Calculated properties

Crystal; Symmetry; Case; lab value; Theory; Remark; Calculated Eg [eV]
AsP; C2/m; -; P0.5As0.5 (alloy, Cmce): band gap 0.26 eV (absorption edge from polarised infrared reflection); vdW-DF; -; 0.00
Hf4ZrS10; C2/m; 2D slab, 2-layer slab; -; HSE06+D3; -; 1.99
BaBiSbB2O7; R3; -; -; DD-RSH-CAM; -; 4.60
FePt2; P-62m; (10-10) face, slab thickness = 19.1 Å; -; HSE06; -; 0.00
Sr2YCu3O6; -; film, in (101) orientation,, thickness ≈ 11 Å, indices referred to the ordered cell; -; HSE12; -; 0.00
RuCo2Al; -; film, in (110) orientation,, thickness ~8 Å, Ga replacing the outermost Al atoms; -; HSE06; -; 0.00
SrAg4; I4/mmm; (100) surface, 8.6 Å film; -; PBEsol; -; 0.00
Tl2HfSe3; P2_1/m; (010) face, slab thickness = 4.0 Å; -; HSE06; -; 2.78
Sr2P; Fd-3m; -; -; HSE06; -; 0.00
MgY4Te5; I4/m; (001) surface, 9.1 Å film; -; HSE06; -; 0.00
BeHg3Te2S2; Cmm2; -; -; HSE06; -; 0.81
TiMn2Ga3; Cmmm; (100) face, slab thickness = 7.6 Å; -; PBEsol; doubtful; 0.00
YZrN2; P4/mmm; (110) face, slab thickness = 9.4 Å; -; HSE06; -; 0.00
GaB2N3; Amm2; -; -; HSE06; -; 4.48
Nb2CoSi2; Immm; -; -; PBEsol+DMFT; -; 0.00
PdAgF4; C2/m; -; -; SOGGA; -; 0.00